First-principles data

Crystal	Symmetry	System	Functional	Remark	Result	experiment
TaMoTe4	No. 187	+1.2% biaxial strain in the (0001) plane	rev-vdW-DF2	-	volume 26 Å^3/atom	-
VGe3	No. 223	+1.5% uniaxial strain along [111], other dimensions held	GGA-PBEsol	doubtful	spin polarisation of the electronic states near the Fermi level -36.08 %	-
SiSn	R3m	-	MACE-MPA-0 (machine-learned potential)	without LO-TO splitting	ω_max(Γ) 395 cm⁻¹	-
ordered InP0.4As0.4Sb0.2	No. 44	-1.5% biaxial strain in the (001) plane	DFT-LDA	-	strain energy Es 3.211 meV/atom; ⟨σ∥⟩ (tension positive) -1.264 GPa	-
ordered Ga0.5Al0.5N	No. 160	+3% biaxial strain in the (11-20) plane	PET-MAD-S 1.6 (machine-learned potential)	-	strain energy Es 26.41 meV/atom; ⟨σ∥⟩ (tension positive) 12.48 GPa	-
Ti4C3N	No. 221	-1.5% uniaxial strain along [001]	DFT-LDA	-	volume 9 Å^3/atom	-
AlCu	No. 221	-	GGA-PBEsol	-	unit cell dimension a 2.952 angstrom; mass density 5.844 g/cc; mean distance to the closest neighbouring atom 2.556 angstrom	AlCu (η, C2/m): density 5.31 g/cm³
ordered Sn0.5Si2.5N4	No. 6	-	GFN1-xTB (tight binding)	-	B0 147 GPa	-
Cr3NaN	No. 115	-	PET-OMat-S (machine-learned potential)	doubtful	volume 12 Å^3/atom	-
wurtzite CdS	-	-	GGA-PBEsol	-	G_VRH 17.34 GPa; E_Hill 47.54 GPa; VRH Poisson's ratio 0.371; vL (polycrystal) 4.168 km/s; aggregate shear-wave velocity VS 1.890 km/s; Debye temperature ΘD from the average sound velocity 217.8 K	shear modulus 15 GPa (hexagonal, polycrystal, 293 K), Young's modulus 42 GPa (hexagonal, 293 K, polycrystal average from single-crystal data), Poisson's ratio 0.38 (hexagonal, 293 K, polycrystal average from single-crystal data), longitudinal speed of sound 4.24 km/s (wurtzite), transverse speed of sound 1800 m/s (hexagonal, point group 6mm, single crystal, shear mode), Debye temperature 215 K (wurtzite, calorimetric, low-temperature limit)
B1 ScN	-	-	SCAN	without LO-TO splitting	ω_max(Γ) 312 cm⁻¹	ScN (Fm-3m): highest zone-centre phonon 340.7 cm⁻¹ (film, spectroscopic ellipsometry)
VN	No. 225	on the lattice of NbN	GGA-PBEsol	-	mean distance to the closest neighbouring atom 2.189 angstrom; mean distance d_avg of the 6 nearest atoms from the V site 2.189 angstrom	-
TiMoN2	P-6m2	at 4 GPa	GGA-PBEsol	without LO-TO splitting	ω_max(Γ) 636 cm⁻¹	-
Mo3ReS5Se3	No. 6	-1.5% biaxial strain in the (001) plane	PBE+D3(BJ)	-	unit cell dimension a 5.410 angstrom; b 3.116 angstrom; mass density 6.914 g/cc	-
CsCl-type MnRh	-	+1% biaxial strain in the (001) plane	revPBE	-	volume 14 Å^3/atom	unstrained MnRh (Pm-3m): volume 14.10 Å³/atom (diffraction)
CdSiCS	No. 156	-1% uniaxial strain along [0001]	SevenNet-0 (machine-learned potential)	without LO-TO splitting	ω_max(Γ) 674 cm⁻¹	-